According to r²SCAN, orthorhombic indium phosphate (space group Pnma) has a volume of 12 Å³/atom. Experimentally, InPO4 (Cmcm) has a volume of 11.75 Å³/atom (diffraction).